First-principles data

Within r2SCAN, CdHg₃Te₄ in I4̄2m is found to have a volume of 35.5 Å³/atom. TiMo2Si5Ge in C2 was studied in HSE06, where its volume equals 13.7 Å³/atom. Within PBEsol, LiGaO₂ in I4̄2d is found to have a volume of 10.8 Å³/atom. Experimentally, LiGaO2 (Pna21) has a volume of 10.75 Å³/atom (diffraction). Within rigid-ion Morse (force field), Sr5CaO6 in C2/m is found to have a volume of 16.4 Å³/atom. Within PBEsol, Nowotny–Juza LiMgAs is found to have a volume of 19.4 Å³/atom. Within HSE06, LaNbO₄ in I4₁/a is found to have a volume of 14.1 Å³/atom. In the lab, LaNbO4 (C2/c) shows a volume of 13.95 Å³/atom (diffraction). Within PBEsol, Li₄Ba₄Bi₃Sb in I4mm is found to have a volume of 31.0 Å³/atom. Cr₃Pt₂Au₃ in Cmmm was studied in r²SCAN+rVV10 (remark: not the ground state), where its volume equals 15.8 Å³/atom.